formula  symmetry  case  functional  remark  result  lab value
CdGeAs4O2  P-6m2  -  PBEsol  -  formation energy 0.00 eV/atom  -
monoclinic TiVO4  Pc  -  PW91  -  magnetic moment 0.17 μB/atom  -
trigonal InGaAl2N4  P3m1  -  PBE  -  electron effective mass 0.22 m_e  -
hcp Ni  -  spins alternating (0001) planes  PBEsol  doubtful: the average over energy may be far from the value at the Fermi level itself, and can even change the other way  density of states within about 0.4 eV of the Fermi level 2.198 states/eV per atom  -
monoclinic BaSrIn2O5  Cc  +0.5% uniaxial strain along [100]  PBE  -  lattice constant a 17.45 Å; lattice constant b 6.164 Å; lattice constant c 5.973 Å; density 5.865 g/cm³; mean distance to the nearest neighbour 2.213 Å; shortest distance from In to its first shell of neighbours 2.046 Å  -
orthorhombic PbF2  -  -  SevenNet-0 (machine-learned potential)  -  volume 16.8 Å³/atom  volume = 16.01 Å³/atom (diffraction)
rhombohedral ordered In0.6Ga0.4P  R3m  -0.75% uniaxial strain along [11-20]  GFN1-xTB (tight binding)  -  energy relative to the unstrained cell 0.354 meV/atom; uniaxial stress, positive in tension -0.624 GPa  -
monoclinic LiMoP2O8  P21/c  -3% uniaxial strain along [100]  CHGNet 0.3.0 (machine-learned potential)  -  volume 12.4 Å³/atom  -
trigonal Si3Ge2Sn  P3m1  +1% biaxial strain in the (0001) plane, other dimensions held  GFN1-xTB (tight binding)  without LO-TO splitting  highest zone-center phonon 441 cm-1  -
tetragonal KNaAl2Te4  I422  -3% uniaxial strain along [001]  r2SCAN  -  energy relative to the unstrained cell 6.042 meV/atom; uniaxial stress, positive in tension -2.065 GPa  -
orthorhombic EuLi2Ag3  Cmmm  -  SevenNet-0 (machine-learned potential)  -  lowest optical phonon at the zone centre (negative if imaginary) 49.97 cm⁻¹  -
TiN  -  on the lattice of ZrN  AM05  without LO-TO splitting  highest zone-center phonon 262 cm-1  -